| compound | space group | system | expt. | method | remark | result |
|---|---|---|---|---|---|---|
| YMn₂Ga₂C | P4/mmm, tetragonal | -1% uniaxial strain along [100] | - | MACE-MPA-0 (machine-learned potential) | - | lowest optical-branch frequency at the BZ center (negative for an imaginary mode) -51.38 1/cm |
| Ti₂WAl₃ | Cmmm, orthorhombic | - | - | r2SCAN meta-GGA | - | volume 16 Å3/atom |
| ZrTiPt | Imma, orthorhombic | - | - | PET-OMAD-S (machine-learned potential) | - | polycrystalline shear modulus in the Voigt-Reuss-Hill approximation 59.54 GPa; Hill-averaged Young's modulus 157.2 GPa; polycrystalline Poisson's ratio ν (Hill average) 0.320; v_L (polycrystal) 4.601 km/s; transverse wave speed c_T in a polycrystalline solid 2.368 km/s; Θ_D (elastic) 304.6 K |
| L21 FeCo₂Ge | - | - | - | DFT-LDA | - | N(E) within ~0.2 eV of E_F 1.497 states/eV per atom; average Fermi velocity 1.804 10⁵ m/s; near-E_F spin polarization -71.26 %; largest on-site spin moment 2.518 μ_B |
| NaScBi2O6 | R3 | +3% biaxial strain in the (0001) plane | - | MACE-MPA-0 (machine-learned potential) | - | strain energy E_s 15.51 meV/atom; average in-plane stress (tensile positive) 5.519 GPa |
| HfNb₂Ni₆Ga₃ | Immm, orthorhombic | - | - | HSE06 hybrid DFT | - | formation energy per atom -0.5 eV/atom |
| YCuNiGe₂ | I4̄m2, tetragonal | - | - | DFT-LDA | doubtful: it includes the strain energy of another functional's geometry | formation energy per atom -0.7 eV/atom |
| Hg₃Mg₃Se₅Te | P3m1, trigonal | - | - | DFT (PBEsol) | without LO-TO splitting | ω_max(Γ) 305 1/cm |
| Si₂Se₃O | C2, monoclinic | - | - | r2SCAN meta-GGA | - | lattice thermal conductivity at 300 K, averaged over x, y and z 6.362 W/m-K; average lattice thermal conductivity of the isotopically pure crystal at 300 K 6.591 W/m-K |
| TaNbCuAl3 | R3m | - | - | r2SCAN meta-GGA | - | calculated density 7.739 g/cm3; mean nearest-neighbour (NN) spacing 2.614 Å; lattice constant a 5.111 Å; c-axis length 11.90 Å; average Ta-site bond length (16 nearest neighbors) 2.981 Å |
| 3R-CuAlO₂ | - | +2% biaxial strain in the (10-10) plane | unstrained CuAlO2 (R-3m): volume 10.04 Å³/atom (diffraction) | PET-OMat-S+D3(BJ) (machine-learned potential) | - | volume 10 Å3/atom |
| Fe4AlGa3Ge4 | I4mm | - | - | DFT (PBEsol) | - | incompressibility 144 GPa |
| Sn₂PbSi | P6̄m2, hexagonal | - | - | TM | doubtful: the cell isn't fully relaxed | theoretical energy band gap 0.0 eV |
| MgAg₂GeSe₄ | I4̄, tetragonal | +0.8% uniaxial strain along [100] | - | r2SCAN meta-GGA | - | strain energy E_s 0.136 meV/atom; uniaxial stress (+ tensile, − compressive) 0.214 GPa |
| MgCuNiAl | F4̄3m, cubic | - | - | PET-OMat-S (machine-learned potential) | - | formation energy per atom -0.3 eV/atom |
| Cu₂CdHfSe₂Te₂ | Fmm2, orthorhombic | +0.5% biaxial strain in the (001) plane | - | DFT-LDA | - | theoretical lowest direct band-gap energy E_dir 0.790 eV |
| WTiS3Te | P3m1 | - | - | rVV10 | - | lowest optical-branch frequency at the BZ center (negative for an imaginary mode) 28.42 1/cm |
| CsKBaMnBr6 | P3m1 | - | - | B1WC | doubtful: it includes the strain energy of another functional's geometry | mixing energy relative to Cs₂BaMnBr₆ and K₂BaMnBr₆ in the P3̄m1 structure 0.697 meV/atom |
| Ti₃NiN | Cmcm, orthorhombic | - | - | optB88-vdW | doubtful: it includes the strain energy of another functional's geometry | formation energy per atom -1.1 eV/atom |
| Ba₃MgO₄ | Pmmm, orthorhombic | - | - | MACE-MPA-0 (machine-learned potential) | - | formation energy per atom -2.4 eV/atom |
| Pd₃SeS₅ | P3m1, trigonal | - | - | DFT (PBEsol) | doubtful | N(E) within ~0.2 eV of E_F 0.376 states/eV per atom |
| Co₂Pt₈ZnCd | I4/mmm, tetragonal | - | - | r2SCAN meta-GGA | - | lattice constant a 3.909 Å; c-axis length 23.13 Å; calculated density 17.45 g/cm3; mean nearest-neighbour (NN) spacing 2.695 Å; shortest bond length from Zn to its first coordination sphere 2.764 Å; maximum first-shell Zn–neighbour separation r_max 2.774 Å |
| NbWMo | P3m1, trigonal | - | - | SevenNet-l3i5 (machine-learned potential) | - | formation energy per atom -0.1 eV/atom |
| SrCa₃SiGeO₈ | C2, monoclinic | - | - | r2SCAN+D3(BJ) | - | mixing energy relative to Sr₄SiGeO₈ and Ca₄SiGeO₈ in the F222 structure 3.764 meV/atom |
| Cu2MgSiSe2Te2 | Fmm2 | - | - | DFT (PBEsol) | - | formation energy per atom -0.4 eV/atom |
| FeCo₃Pd₂ | P2/m, monoclinic | - | - | mTASK | - | net magnetization 1.6 Bohr magnetons per atom |
| V3Zn6Al2Ga | C2/m | -2.25% biaxial strain in the (001) plane | - | DFT-LDA | - | N(E) within ~0.4 eV of E_F 0.401 states/eV per atom; strain energy E_s 13.93 meV/atom; average in-plane stress (tensile positive) -8.121 GPa |
| PdAg | Pmmn, orthorhombic | - | - | PBEsol+DMFT | - | maximum long-time d-shell magnetic moment in the paramagnetic phase 0.021 μ_B; largest instantaneous d-shell magnetic moment 0.597 μ_B; mass enhancement factor 1.046 |
| Ta₅Ge | Cmmm, orthorhombic | - | - | DFT (PBEsol) | - | volume 17 Å3/atom |
| WRuN | C2/m, monoclinic | - | - | HSE06 hybrid DFT | doubtful: it includes the strain energy of another functional's geometry | formation energy per atom 0.1 eV/atom |
| Ba2InO3F | P4/nmm | - | - | DFT (PBEsol) | - | volume 17 Å3/atom |
| LaAlPAs | R3m, rhombohedral | - | - | MACE-MPA-0+D3(BJ) (machine-learned potential) | - | formation energy per atom -0.6 eV/atom |